| Crystal | Symmetry | Case | measured | Method | Remark | Result |
|---|---|---|---|---|---|---|
| Ba2YNbO6 | Fm-3m | - | - | PBEsol | doubtful | directional harmonic mean hole mass ⟨1/mh*⟩⁻¹ 1.419 m_e |
| orthorhombic MgSiN2 | - | +0.8% biaxial strain in the (001) plane | - | PBEsol+D3 | - | conduction-band effective mass 0.33 m_e |
| rhodochrosite (MnCO3) | R-3c | - | ordered moment 5 μB (calcite, for Mn) | PBEsol | - | largest local magnetic moment (spin contribution) 4.504 μ_B |
| TiO2 | P42/nmc | on the lattice of HfO2 | unstrained TiO2 (anatase, I41/amd): smallest direct gap 3.5 eV | PBE+SOC | - | calculated Eg (direct) 2.134 eV |
| TiPdNi2Ge4 | Pm | - | - | MACE-MPA-0 (machine-learned potential) | without LO-TO splitting | highest optical phonon frequency at Γ 259 cm-1 |
| AuLi3 | P4/mmm | - | AuLi3 (Fm-3m): volume 15.64 Å³/atom (diffraction) | PET-OMat-S (machine-learned potential) | - | average volume per atom 19.4 Å3/atom |
| WSSe | P-3m1 | - | WSSe (alloy, P63/mmc): optical gap 1.77 eV (1 layer, micro-photoluminescence peak) | HSE06@PBE | - | calculated Eg (direct) 2.232 eV |
| BaPbTi2O6 | P4/mmm | -0.75% biaxial strain in the (001) plane | - | SevenNet-0 (machine-learned potential) | - | average volume per atom 12.7 Å3/atom |
| Al2CTe | R3m | - | - | PET-OMat-S (machine-learned potential) | - | bulk modulus B 59 GPa |
| WBiI | P-6m2 | - | - | LDA | doubtful: it includes the strain energy of another functional's geometry | heat of formation 0.51 eV atom⁻¹ |
| ScGe2SbTe5 | P3m1 | at 6 GPa | - | rev-vdW-DF2 | - | average volume per atom 26.2 Å3/atom |
| 4H-Ge | - | - | Ge (Fd-3m): volume 22.63 Å³/atom (diffraction) | revPBE | - | average volume per atom 24.4 Å3/atom |
| CdTe | - | -1.5% biaxial strain in the (001) plane | - | Stillinger-Weber (force field) | - | lowest q = 0 optical phonon frequency ν_opt (minus sign if imaginary) 170.8 cm-1 |
| LaNiGa2 | Cmmm | at 12 GPa | - | r2SCAN | - | distance from lanthanum to the furthest atom in its first coordination sphere 3.245 Å; volumetric change -10.07 % |
| NaBiS2 | I41/amd | - | - | r2SCAN | - | directional harmonic mean hole mass ⟨1/mh*⟩⁻¹ 0.145 m_e |
| PdNiSi | P3m1 | +1.5% uniaxial strain along [1-100], other dimensions held | - | PBEsol | - | D(E) averaged from about 0.2 eV below to about 0.2 eV above EF 0.508 states/eV per atom; energy difference ΔE with respect to the unstrained lattice 2.215 meV atom⁻¹; tension-positive uniaxial stress 4.039 GPa |